Simulation summary

orthorhombic CsKVF7 (Pmmn, orthorhombic) was studied in r2SCAN+U, where its volume equals 17.5 A^3/atom. Within DFT-r2SCAN, tetragonal KFe2F6 (P4/mmm, tetragonal) is found to have a mass per unit volume of 3.47 g/cc, a cohesive energy of the solid of 4.41 eV/atom and a total DOS at the Fermi energy of 0.39 per eV per atom. Within DFT-PBE, tetragonal TlFeCl4 (I41/a, tetragonal) is found to have an enthalpy of formation of -0.95 eV/atom. FeCo3 (Pm-3m) was studied in DFT-r2SCAN, where its volume equals 11.1 A^3/atom. NaTl2MoF6 (Fm-3m) was studied in r2SCAN+U, where its volume equals 16.0 A^3/atom. In experiments on it, the volume is 16.17 Å³/atom (diffraction). Within DFT-PBE, cubic FeBe4Si (F-43m, cubic) is found to have a G of 154 GPa and a Young's modulus of 358 GPa. MoBe (Cmcm) was studied in DFT-r2SCAN, where its mass per unit volume equals 7.54 g/cc, its decomposition energy (negative if stable) equals 25 meV per atom, its cohesive energy of the solid equals 4.94 eV/atom and its total DOS at the Fermi energy equals 0.17 per eV per atom. cubic ScCo2Al (Fm-3m, cubic) was studied in DFT-r2SCAN (remark: the magnetic order is undecided), where its maximum on-site magnetic moment equals 0.64 μ_B, its magnetisation μ_0M equals 0.00 T, its unsigned degree of spin polarisation at E_F equals 0.0 % and its energy of the lowest non-ferromagnetic order relative to the ferromagnetic state equals -1 meV per magnetic atom.